First-principles data

## tetragonal AgAl₃ intermetallic (space group I4/mmm)
PBEsol results
near-Fermi-level density of states (DOS, window half-width ≈ 0.2 eV): 0.335 states/eV per atom
Fermi velocity averaged over the Fermi surface: 13.30 10⁵ m/s
isotropically averaged Drude plasma energy: 10.14 eV
unscreened plasma energy in the basal plane: 10.31 eV
c-axis unscreened plasma energy: 9.801 eV
ρ0λ averaged over transport directions: 6.721 10⁻¹⁶ Ω m²

## cubic Zr₃Al intermetallic (space group Pm-3m), at 4 GPa
LDA results
near-Fermi-level density of states (DOS, window half-width ≈ 0.2 eV): 0.667 states/eV per atom
Fermi velocity averaged over the Fermi surface: 3.794 10⁵ m/s

## orthorhombic tantalum niobium carbide Ta₃NbC₄ (space group Cmmm)
PBE results
near-Fermi-level density of states (DOS, window half-width ≈ 0.2 eV): 0.340 states/eV per atom

## trigonal Pt₂Al₃ intermetallic (space group P-3m1), +1.5% biaxial strain in the (0001) plane
PBEsol results
near-Fermi-level density of states (DOS, window half-width ≈ 0.2 eV): 0.180 states/eV per atom
isotropically averaged Drude plasma energy: 5.458 eV
unscreened plasma energy in the basal plane: 5.934 eV
ρ0λ averaged over transport directions: 16.68 10⁻¹⁶ Ω m²
(ρλ)_ab: 14.10 10⁻¹⁶ Ω m²
ρλ product along [001]: 26.32 10⁻¹⁶ Ω m²

## AlB2-type B₂Sc
PBE results
near-Fermi-level density of states (DOS, window half-width ≈ 0.2 eV): 0.309 states/eV per atom
Fermi velocity averaged over the Fermi surface: 5.972 10⁵ m/s

## half-Heusler MgCuBi (space group F-43m)
PBEsol results
near-Fermi-level density of states (DOS, window half-width ≈ 0.2 eV): 0.189 states/eV per atom
Fermi velocity averaged over the Fermi surface: 8.042 10⁵ m/s
Hill shear modulus: 31.92 GPa
Young's modulus (Voigt–Reuss–Hill average): 82.22 GPa
elastic stiffness coefficient c11: 101.5 GPa
elastic stiffness coefficient c12: 46.26 GPa

## tetragonal AsGaP₂Sb₂ (space group I-4m2), on the lattice of In2GaP2As
PBE+D3(BJ) results
near-Fermi-level density of states (DOS, window half-width ≈ 0.2 eV): 0.452 states/eV per atom

## cubic TaWMo₂ intermetallic (space group Fm-3m)
LDA results
near-Fermi-level density of states (DOS, window half-width ≈ 0.2 eV): 0.463 states/eV per atom
Fermi velocity averaged over the Fermi surface: 7.388 10⁵ m/s

## L12 PbPd₃
PBEsol+SOC results
remark: doubtful: the average over energy may be far from the value at the Fermi level itself, and can even change the other way
near-Fermi-level density of states (DOS, window half-width ≈ 0.2 eV): 0.342 states/eV per atom

## ZrNbSi2 (space group R-3m)
PBEsol+SOC results
near-Fermi-level density of states (DOS, window half-width ≈ 0.2 eV): 0.546 states/eV per atom
Fermi velocity averaged over the Fermi surface: 3.806 10⁵ m/s

## tetragonal CsO₂ (space group I4/mmm)
r2SCAN+SOC results
near-Fermi-level density of states (DOS, window half-width ≈ 0.2 eV): 2.172 states/eV per atom
Fermi velocity averaged over the Fermi surface: 0.886 10⁵ m/s

## tetragonal CN₂NbTi₂ (space group I4mm)
r2SCAN+SOC results
near-Fermi-level density of states (DOS, window half-width ≈ 0.2 eV): 0.315 states/eV per atom

## tetragonal titanium palladium silicide TiPdSi (space group P4/nmm)
PW91 results
near-Fermi-level density of states (DOS, window half-width ≈ 0.2 eV): 0.732 states/eV per atom

## gamma-TiAl (space group P4/mmm), +3% biaxial strain in the (001) plane, other dimensions held
PBEsol results
near-Fermi-level density of states (DOS, window half-width ≈ 0.2 eV): 0.945 states/eV per atom
Fermi velocity averaged over the Fermi surface: 3.566 10⁵ m/s
isotropically averaged Drude plasma energy: 4.687 eV
unscreened plasma energy in the basal plane: 4.845 eV
c-axis unscreened plasma energy: 4.355 eV
ρ0λ averaged over transport directions: 9.079 10⁻¹⁶ Ω m²

## Heusler AlPd₂Sc (space group Fm-3m)
LDA results
near-Fermi-level density of states (DOS, window half-width ≈ 0.2 eV): 0.467 states/eV per atom
Fermi velocity averaged over the Fermi surface: 6.356 10⁵ m/s

## CrB-type BNi, -2.4% biaxial strain in the (100) plane
PBEsol results
near-Fermi-level density of states (DOS, window half-width ≈ 0.2 eV): 0.296 states/eV per atom
Fermi velocity averaged over the Fermi surface: 4.306 10⁵ m/s
isotropically averaged Drude plasma energy: 4.783 eV
ρ0λ averaged over transport directions: 11.26 10⁻¹⁶ Ω m²
E_strained − E_unstrained: 11.98 meV/atom
average in-plane normal stress (+ tensile, − compressive): -10.77 GPa

## beta-brass (CuZn) (space group Pm-3m)
LDA results
near-Fermi-level density of states (DOS, window half-width ≈ 0.2 eV): 0.232 states/eV per atom
Fermi velocity averaged over the Fermi surface: 13.90 10⁵ m/s

## anti-CdI2-type CTa₂
r2SCAN results
near-Fermi-level density of states (DOS, window half-width ≈ 0.2 eV): 0.220 states/eV per atom
isotropically averaged Drude plasma energy: 3.809 eV
unscreened plasma energy in the basal plane: 3.665 eV
c-axis unscreened plasma energy: 4.083 eV
ρ0λ averaged over transport directions: 22.43 10⁻¹⁶ Ω m²
(ρλ)_ab: 24.08 10⁻¹⁶ Ω m²

## delta-TiCu (space group P4/mmm)
r2SCAN results
near-Fermi-level density of states (DOS, window half-width ≈ 0.2 eV): 1.256 states/eV per atom
Fermi velocity averaged over the Fermi surface: 3.768 10⁵ m/s

## TiAl2Ru3 (space group P4/mmm)
r2SCAN results
near-Fermi-level density of states (DOS, window half-width ≈ 0.2 eV): 0.637 states/eV per atom

## hcp Cd (space group P6₃/mmc)
r2SCAN results
near-Fermi-level density of states (DOS, window half-width ≈ 0.2 eV): 0.265 states/eV per atom

## ZnIn2 (space group Fm-3m), on the lattice of AuIn2
WC results
near-Fermi-level density of states (DOS, window half-width ≈ 0.2 eV): 0.352 states/eV per atom

## beta-Sn (space group I41/amd), +2% biaxial strain in the (001) plane
PBE results
near-Fermi-level density of states (DOS, window half-width ≈ 0.2 eV): 0.484 states/eV per atom
Fermi velocity averaged over the Fermi surface: 12.64 10⁵ m/s

## B2 AlCo
vdW-DF results
near-Fermi-level density of states (DOS, window half-width ≈ 0.2 eV): 0.478 states/eV per atom
Fermi velocity averaged over the Fermi surface: 2.818 10⁵ m/s

## trigonal C₂Hf₂NZr (space group P-3m1), on the lattice of Hf2TaC2N
r2SCAN results
near-Fermi-level density of states (DOS, window half-width ≈ 0.2 eV): 0.148 states/eV per atom

## C15 Ir₂Y (space group Fd-3m)
r2SCAN results
near-Fermi-level density of states (DOS, window half-width ≈ 0.2 eV): 0.563 states/eV per atom
isotropically averaged Drude plasma energy: 2.553 eV
ρ0λ averaged over transport directions: 25.11 10⁻¹⁶ Ω m²

## Al (space group Fm-3m), +1% biaxial strain in the (110) plane
r2SCAN results
near-Fermi-level density of states (DOS, window half-width ≈ 0.2 eV): 0.369 states/eV per atom
Fermi velocity averaged over the Fermi surface: 14.98 10⁵ m/s
isotropically averaged Drude plasma energy: 12.39 eV
ρ0λ averaged over transport directions: 5.315 10⁻¹⁶ Ω m²
experimental value: unstrained Al (Fm-3m): plasma energy = 12.3 eV (Drude fit to optical data), product of resistivity and mean free path = 7.6 10⁻¹⁶ Ω m² (single crystal, by Fuchs' model, residual resistivity against thickness)

## B2 MgY
r2SCAN results
near-Fermi-level density of states (DOS, window half-width ≈ 0.2 eV): 1.147 states/eV per atom
Fermi velocity averaged over the Fermi surface: 3.537 10⁵ m/s
isotropically averaged Drude plasma energy: 4.176 eV
ρ0λ averaged over transport directions: 11.69 10⁻¹⁶ Ω m²

## tetragonal TiAg₃ intermetallic (space group P4/mmm)
r2SCAN results
near-Fermi-level density of states (DOS, window half-width ≈ 0.2 eV): 0.755 states/eV per atom
Fermi velocity averaged over the Fermi surface: 4.069 10⁵ m/s
isotropically averaged Drude plasma energy: 5.286 eV
unscreened plasma energy in the basal plane: 5.592 eV
c-axis unscreened plasma energy: 4.613 eV
ρ0λ averaged over transport directions: 9.378 10⁻¹⁶ Ω m²

## cubic yttrium phosphide YP (space group Fm-3m)
rev-vdW-DF2 results
near-Fermi-level density of states (DOS, window half-width ≈ 0.2 eV): 0.105 states/eV per atom

## Ta3TiC4 (space group P4/mmm)
revPBE results
near-Fermi-level density of states (DOS, window half-width ≈ 0.2 eV): 0.325 states/eV per atom

## Ti2CSn MAX phase (space group P63/mmc), +2% uniaxial strain along [0001], other dimensions held
PBEsol results
near-Fermi-level density of states (DOS, window half-width ≈ 0.2 eV): 0.478 states/eV per atom
E_strained − E_unstrained: 4.850 meV/atom
axial stress under uniaxial loading (tensile positive): 5.138 GPa